Within LC-ωPBE, BaScO6I in P312 is found to have a theoretical minimum direct band gap of 9.743 eV.
YAlTa2O8 in I-4 was studied in r2SCAN meta-GGA, where its electron band mass equals 1.33 m0.
BaAs2H8 in C2/m was studied in r²SCAN+D3(BJ), where its average first-shell bond length around the H site equals 1.741 Å.
Within HSE06 hybrid DFT, NbPt2Al in Fm-3m is found to have a theoretical electronic band gap of 0.00 eV.
In the lab, Fe2P (hexagonal, P-62m) shows a saturation moment per atom of 0.98 μB. Within r2SCAN meta-GGA, Fe2P in I4/mcm is found to have a net magnetic moment μ of 1.07 μB/atom.
antifluorite Mg2C was studied in rSCAN, where its theoretical minimum direct band gap equals 1.812 eV.
Within r2SCAN meta-GGA, Ag2MnGeSe4 in I-42m is found to have a C44 of 17.43 GPa, a largest local magnetic moment (spin contribution) of 4.440 Bohr magnetons, a VRH Poisson's ratio of 0.379, a polycrystalline longitudinal sound velocity of 3.676 km/s, an aggregate shear-wave velocity VS of 1.622 km/s and a Debye temperature ΘD from the average sound velocity of 185.1 K.
In2Ga3Al2P7 in R3m (+1.5% uniaxial strain along [1-100]) was studied in r2SCAN meta-GGA (remark: doubtful), where its electron band mass equals 0.16 m0.
Within v2-sregTM, TiBr2Cl in Amm2 (+0.5% biaxial strain in the (100) plane) is found to have a theoretical minimum direct band gap of 0.415 eV.
Within r²SCAN+D3(BJ), Ta5S8 in C2/m is found to have a shortest bond length from S to its first coordination sphere of 2.423 Å and a longest center-to-vertex distance in the S coordination polyhedron of 2.531 Å.
CaBeAsH in P3m1 was studied in PBEsol+D3(BJ), where its mh* (harmonic average over directions) equals 0.327 m0.
Within vdW-DF2, TiNi5As in P4/mmm is found to have a mean atomic volume of 13.7 Å^3/atom.
Within rVV10, C5H10N2Se2 in C2/c is found to have an electron band mass of 2.25 m0.
C11H15AuCl2N2O2 in P1 was studied in rVV10 (remark: doubtful: the cell isn't fully relaxed), where its mh* (harmonic average over directions) equals 4.126 m0.
Pb2RuTaO6 in P4/mmm (external pressure of 5 GPa) was studied in HSEsol, where its largest local magnetic moment (spin contribution) equals 0.767 Bohr magnetons.
Experiment gives BiS2 (C2/m) a band gap of 1.1 eV (monoclinic high-pressure phase, powder, UV-Vis-NIR spectroscopy). BiS2 in C2/m was studied in r²SCAN+D3(BJ), where its theoretical electronic band gap equals 1.44 eV.
TiZrTaSe6 in P3m1 was studied in rVV10, where its density of electronic states g(E) within roughly 0.2 eV on either side of the Fermi level equals 0.424 states/eV per atom.
LaCoGaSi in Cmcm (at the lattice parameters of LaPtGaSi) was studied in HSE06 hybrid DFT, where its theoretical electronic band gap equals 0.00 eV.
NbFe2Si in Fm-3m was studied in RPA@PBEsol (remark: doubtful: it includes the strain energy of another functional's geometry), where its E_form equals -0.29 eV per atom.
In the lab, TiMn2 (P63/mmc) shows a volume of 13.38 Å³/atom (diffraction). TiMn2 in Fd-3m (++−− spin pattern) was studied in DFT-LDA (remark: doubtful), where its mean atomic volume equals 11.9 Å^3/atom.
Fe2AgSe2 in I4/mmm (on the lattice of Fe2TlSe2) was studied in revTPSS, where its net magnetic moment μ equals 1.18 μB/atom.
Within DFT (PBEsol), Na2MnF6 in C2/m (on the lattice of Ag2MnF6) is found to have a Hill-averaged shear modulus GH of 14.61 GPa, an E_Hill of 37.09 GPa, a largest local magnetic moment (spin contribution) of 2.504 Bohr magnetons, a VRH Poisson's ratio of 0.270, a polycrystalline longitudinal sound velocity of 3.967 km/s and an aggregate shear-wave velocity VS of 2.228 km/s.
LaCoGeN in P4/nmm was studied in HSE06 hybrid DFT, where its theoretical electronic band gap equals 0.00 eV.
CdZn2HgSe3Te in Cc was studied in HSE06 hybrid DFT, where its mean atomic volume equals 27.5 Å^3/atom.
When SrO (NaCl structure, Fm-3m) is measured, the smallest direct gap is 5.79 eV (2 K, at X). Within r2SCAN meta-GGA, SrO in P63/mmc is found to have a theoretical minimum direct band gap of 3.659 eV.
Within r2SCAN meta-GGA, a free-standing 2D crystal of InSiTe3 (strained -1.5% along both in-plane axes) is found to have an E_vac − E_CBM of 4.28 eV.
Mo3IrPtAl3 in P3 (P3 order with 50% unlike pairs) was studied in r2SCAN meta-GGA, where its mean atomic volume equals 15.0 Å^3/atom.
Zr2TiS4Se2 in Cm was studied in rev-vdW-DF2, where its mean atomic volume equals 22.2 Å^3/atom.
Ta2Cd in Fmmm was studied in DFT (PBEsol), where its density of electronic states g(E) within roughly 0.2 eV on either side of the Fermi level equals 0.717 states/eV per atom, its average Fermi velocity equals 4.454 10⁵ m/s, its Hill-averaged shear modulus GH equals 64.51 GPa, its E_Hill equals 170.4 GPa, its VRH Poisson's ratio equals 0.321 and its polycrystalline longitudinal sound velocity equals 4.128 km/s.
Within r2SCAN meta-GGA, Co3AgAl4 in Im-3m (remark: doubtful) is found to have a mean atomic volume of 12.6 Å^3/atom.
Within DFT-LDA, Xe in P63/mmc is found to have a mean atomic volume of 50.0 Å^3/atom.
TaWCr2C4 in C2/m was studied in DFT (PBEsol), where its net magnetic moment μ equals 0.35 μB/atom.